{"compound": "orthorhombic MgCd4S2Se3", "space_group": "Imm2", "method": "DFT-PBEsol", "average volume per atom [Å^3/atom]": 26.3}
{"compound": "monoclinic Sc3Br2ClI6", "space_group": "Cm", "method": "PET-OMat-S+D3(BJ) (machine-learned potential)", "average volume per atom [Å^3/atom]": 40.8}
{"compound": "HfWB2", "space_group": "Amm2", "method": "RPA@r2SCAN", "formation energy [eV/atom]": -0.66}
{"compound": "cubic InLiSn", "space_group": "F-43m", "method": "OFR2", "formation energy [eV/atom]": -0.14}
{"compound": "monoclinic Ga2O3", "system": "+1% uniaxial strain along [010]", "method": "GFN1-xTB (tight binding)", "average volume per atom [Å^3/atom]": 11.2, "expt.": "unstrained Ga2O3 (C2/m): volume 10.44 Å³/atom (273 K, diffraction)"}
{"compound": "1T-TaSe2", "space_group": "P-3m1", "system": "+1.6% uniaxial strain along [11-20], other dimensions held", "method": "rVV10", "remark": "without LO-TO splitting", "highest-frequency Γ mode without LO–TO splitting [cm⁻¹]": 247}
{"compound": "rhombohedral KErS2", "space_group": "R-3m", "method": "DFT-PBEsol", "remark": "not the ground state", "a [Å]": 3.993, "c [Å]": 21.52, "ρ_calc [g cm⁻³]": 4.532, "average distance from each atom to its closest neighbor [Å]": 2.825, "expt.": "a = 3.993, c = 21.77 Å (α-NaFeO2 type, X-ray diffraction)"}
{"compound": "tetragonal Ir2PdGa", "space_group": "P4/mmm", "method": "DFT (r2SCAN)", "formation energy [eV/atom]": -0.05}
{"compound": "cubic ZnGa7", "space_group": "Fm-3m", "method": "HSE12", "remark": "doubtful: the k-mesh, or the interpolation on it, may be too coarse", "near-Fermi-level density of states (DOS, window half-width ≈ 0.2 eV) [states/eV per atom]": 0.238}
{"compound": "hexagonal SrMgZn4", "space_group": "P6/mmm", "method": "PET-MAD-S 1.6 (machine-learned potential)", "remark": "without LO-TO splitting", "highest-frequency Γ mode without LO–TO splitting [cm⁻¹]": 245}
{"compound": "cubic K2NaRhF6", "space_group": "Fm-3m", "method": "DFT-PBEsol", "remark": "without LO-TO splitting", "highest-frequency Γ mode without LO–TO splitting [cm⁻¹]": 564}
{"compound": "B3 BeTe", "method": "PET-OMAD-S (machine-learned potential)", "average volume per atom [Å^3/atom]": 22.1}